SevenNet-l3i5 (machine-learned potential) predicts that tetragonal CoPt₂Cu (space group I4̄m2, no. 119) has a bulk modulus K of 220 GPa. r²SCAN gives tetragonal SrCaPbTiO₆ (space group I4̄, no. 82) (-0.75% biaxial strain in the (001) plane) a cell volume per atom of 12.7 Å3/atom. GGA-PBE gives rhombohedral YScB₂O₆ (space group R3̄, no. 148) a unit cell dimension a of 4.893 Å, a lattice parameter c of 16.07 Å, a density of 3.760 g cm⁻³, a nearest-neighbor distance averaged over all atoms of 1.553 Å, a shortest Sc nearest-neighbour distance of 2.134 Å and a maximum first-shell Sc–neighbour separation r_max of 2.134 Å. RPBE gives tetragonal NiCu₂Zn (space group P4/mmm, no. 123) (+2% biaxial strain in the (001) plane, other dimensions held) a density of electronic states g(E) within roughly 0.2 eV on either side of the Fermi level of 0.317 states/eV per atom, an avg. Fermi velocity vF of 5.959 10⁵ m/s, an E_strain of 8.124 meV atom⁻¹ and a mean in-plane stress σ∥ (positive = tensile) of 5.034 GPa. LAK gives cubic Sn₂ScTaO₆ (space group Fm3̄m, no. 225) (at 10 GPa) a cell volume per atom of 13.0 Å3/atom. GGA-PBE predicts that triclinic cesium strontium iodide (CsSrI₃) (space group P1, no. 1) has a density of 3.634 g cm⁻³, a nearest-neighbor distance averaged over all atoms of 3.411 Å, a unit cell dimension a of 6.494 Å, a cell length b of 6.497 Å, a lattice parameter c of 6.513 Å and an average distance from the I site to its 2 nearest neighbors of 3.253 Å. Experimentally, CsSrI3 (Cmcm) has a density of 4.25 g/cm³ (single crystal, Eu-doped). DFT-LDA gives Ga5AlP5As (space group Cm) (at 0.5 GPa) a hole effective mass mh* harmonically averaged over directions of 0.226 m0. RPBE predicts that hexagonal TaNbP₂ (space group P6̄, no. 174) has a density of electronic states g(E) within roughly 0.4 eV on either side of the Fermi level of 0.426 states/eV per atom. rVV10 predicts that HgGaSSe (space group P-6m2) (on the lattice of InGaSSe) (remark: doubtful: the gap is so narrow that the bands may be crossed or inverted) has a calculated bandgap energy of 0.02 eV. GGA-PBE gives B1-MoN (space group Fm-3m) a density of electronic states g(E) within roughly 0.2 eV on either side of the Fermi level of 0.856 states/eV per atom. GGA-PBE gives Co2Si-type dinickel germanide (-0.5% biaxial strain in the (100) plane) a density of electronic states g(E) within roughly 0.4 eV on either side of the Fermi level of 0.483 states/eV per atom, an E_strain of 0.360 meV atom⁻¹ and a mean in-plane stress σ∥ (positive = tensile) of -0.998 GPa. MACE-MPA-0 (machine-learned potential) predicts that tetragonal Ge₂HfNbO₆ (space group P4/mmm, no. 123) has a cell volume per atom of 13.7 Å3/atom. MS2 predicts that tetragonal zirconium oxide (-3% biaxial strain in the (110) plane) has a calculated bandgap energy of 4.25 eV. Measurements on unstrained ZrO2 (tetragonal, P42/nmc) find a band gap of 5.8 eV. GGA-PBEsol predicts that Pd4Ag5Sn3 (space group P3m1) has a density of electronic states g(E) within roughly 0.4 eV on either side of the Fermi level of 0.362 states/eV per atom. r²SCAN predicts that a sheet of SnGeS₂Se₂ (+2% uniaxial strain along a shortest lattice vector, other dimensions held) has an E_vac − E_VBM of 6.33 eV. GFN1-xTB (tight binding) gives hexagonal W₃MoS₈ (space group P6̄m2, no. 187) (-4.5% biaxial strain in the (0001) plane) a cell volume per atom of 15.9 Å3/atom. GGA-PBEsol predicts that bcc elemental iron has a total magnetic moment per atom of 2.11 μB/atom. As measured, it has a saturation moment per atom of 2.22 μB (magnetization). GGA-PBEsol predicts that hexagonal Cr₂CN (space group P6̄m2, no. 187) has a density of electronic states g(E) within roughly 0.2 eV on either side of the Fermi level of 0.458 states/eV per atom. r²SCAN predicts that monoclinic WV₃O₈ (space group C2/m, no. 12) has an average distance from the W site to its 6 nearest neighbors of 1.918 Å. r2SCAN+D3(BJ) gives cubic silicon(IV) selenide (SiSe₂) (space group Pa3̄, no. 205) (remark: doubtful: it includes the strain energy of another functional's geometry) an energy difference ΔE with respect to the Ibam phase of 466.7 meV atom⁻¹. HSE predicts that kesterite-type copper zinc silicon selenide has a calculated bandgap energy of 1.93 eV. In experiments on Cu2ZnSiSe4 (wurtz-stannite, Pmn21), the band gap is 2.2 eV (300 K, indirect). rigid-ion Morse (force field) gives Ba3ZrTi2O9 (space group Pmm2) (+1.12% shear strain between [010] and [100]) (remark: doubtful) an E_strain of 0.581 meV atom⁻¹ and a τ_shear of 1.230 GPa. vdW-DF-cx predicts that orthorhombic WTiO₄ (space group Pmn2₁, no. 31) (at 4 GPa) has a density of electronic states g(E) within roughly 0.4 eV on either side of the Fermi level of 0.410 states/eV per atom. MACE-MPA-0 (machine-learned potential) gives GaAl3Te4 (space group I-42m) a cell volume per atom of 27.8 Å3/atom. GGA-PBEsol predicts that monoclinic Ga₄PAs₂Sb (space group Pm, no. 6) has a unit cell dimension a of 7.009 Å, a cell length b of 4.043 Å, a lattice parameter c of 7.016 Å, a density of 5.151 g cm⁻³, a nearest-neighbor distance averaged over all atoms of 2.434 Å and a β (conventional cell) of 109.5 degrees. WC predicts that TiRu (space group P-6m2) has a density of electronic states g(E) within roughly 0.2 eV on either side of the Fermi level of 0.974 states/eV per atom and an avg. Fermi velocity vF of 3.810 10⁵ m/s. MACE-MPA-0 (machine-learned potential) predicts that tetragonal Sr₃HfTi₂O₉ (space group P4/mmm, no. 123) (at 5 GPa) has a cell volume per atom of 12.6 Å3/atom. GFN1-xTB (tight binding) gives trigonal Ge₅Si (space group P3m1, no. 156) (-2% biaxial strain in the (0001) plane) an E_strain of 9.235 meV atom⁻¹ and a mean in-plane stress σ∥ (positive = tensile) of -3.139 GPa. GW (G₀W₀@PBE) predicts that trigonal TiZrS₄ (space group P3m1, no. 156) (+1.5% uniaxial strain along [11-20]) has a calculated bandgap energy of 0.96 eV. GGA-PBEsol gives rhombohedral TaV₆N₇ (space group R3̄, no. 148) a density of electronic states g(E) within roughly 0.4 eV on either side of the Fermi level of 0.680 states/eV per atom. rSCAN predicts that orthorhombic Ag₃AuCu₂Sn₂ (space group Amm2, no. 38) has a cell volume per atom of 17.4 Å3/atom. HSE06@PBE gives orthorhombic GeSi₂N₄ (space group Imma, no. 74) a calculated Eg^dir of 3.037 eV.